dolomite (calcium magnesium carbonate) | RPBE | elastic constant C33: 97.5 GPa | elastic constant C44: 31.8 GPa | elastic constant C66: 56.2 GPa; vs experiment: C33 113 GPa (dolomite, 298 K), C44 39.8 GPa (dolomite)
rock-salt RbBr (space group Fm-3m) | BLYP | elastic constant C33: 22.9 GPa | elastic constant C44: 4.4 GPa | elastic constant C66: 4.4 GPa; vs experiment: C44 4.085 GPa (4.2 K)
Be2SiO4 (space group R-3) | PBE0 | elastic constant C33: 403 GPa | elastic constant C44: 92.0 GPa | elastic constant C66: 97.2 GPa; vs experiment: C33 391 GPa (phenacite, single crystal, 298 K), C44 91.4 GPa (phenacite, single crystal, 298 K)
Ca(OH)2 (space group P-3m1) | PBE0 | elastic constant C33: 28.2 GPa | elastic constant C44: 8.8 GPa | elastic constant C66: 35.8 GPa; vs experiment: C33 32.6 GPa (portlandite), C44 11.4 GPa (single crystal, Brillouin scattering), C66 31.55 GPa (portlandite)
CsCl-type TiCo | r2SCAN+D4 | elastic constant C33: 281 GPa | elastic constant C44: 92.4 GPa | elastic constant C66: 92.4 GPa; vs experiment: C44 68 GPa (rectangular parallelepiped resonance)
NiSO4·H2O (space group C2/c) | BLYP | elastic constant C33: 83.1 GPa | elastic constant C44: 30.6 GPa | elastic constant C66: 33.6 GPa
hcp thulium | GGA-PBE | elastic constant C33: 91.3 GPa | elastic constant C44: 29.9 GPa | elastic constant C66: 29.8 GPa; vs experiment: C33 81.5 GPa (ultrasonic velocities at room temperature), C44 28.2 GPa (ultrasonic velocities at room temperature)
skutterudite iridium triarsenide | vdW-DF-cx | elastic constant C33: 272 GPa | elastic constant C44: 83.2 GPa | elastic constant C66: 83.2 GPa
SrGeO3 (space group Pm-3m) | r2SCAN+D4 | elastic constant C33: 339 GPa | elastic constant C44: 166 GPa | elastic constant C66: 166 GPa
hexagonal chromium monohydride | rev-vdW-DF2 | elastic constant C33: 477 GPa | elastic constant C44: 192 GPa | elastic constant C66: 135 GPa
half-Heusler titanium cobalt antimonide | MS2 | elastic constant C33: 291 GPa | elastic constant C44: 76.4 GPa | elastic constant C66: 76.4 GPa
K2Ca(CO3)2 (space group #166) | PBE0 | elastic constant C33: 48.5 GPa | elastic constant C44: 14.3 GPa | elastic constant C66: 41.0 GPa
zinc-blende gallium antimonide (space group #216) | r2SCAN+D4 | elastic constant C33: 88.7 GPa | elastic constant C44: 44.6 GPa | elastic constant C66: 44.6 GPa; vs experiment: C44 43.22 GPa (single crystal, 300 K)
Ti5Si3 (space group P63/mcm) | MS2 | elastic constant C33: 298 GPa | elastic constant C44: 102 GPa | elastic constant C66: 94.8 GPa; vs experiment: C33 268 GPa (hexagonal Ti5Si3, 298 K), C44 93 GPa (hexagonal Ti5Si3, 298 K), C66 89.3 GPa (single crystal, rectangular parallelepiped resonance)
CeCoIn5 (space group P4/mmm) | revPBE | elastic constant C33: 111 GPa | elastic constant C44: 33.4 GPa | elastic constant C66: 42.2 GPa
cubic elpasolite Cs2KMnF6 | SCAN | elastic constant C33: 76.8 GPa | elastic constant C44: 15.8 GPa | elastic constant C66: 15.8 GPa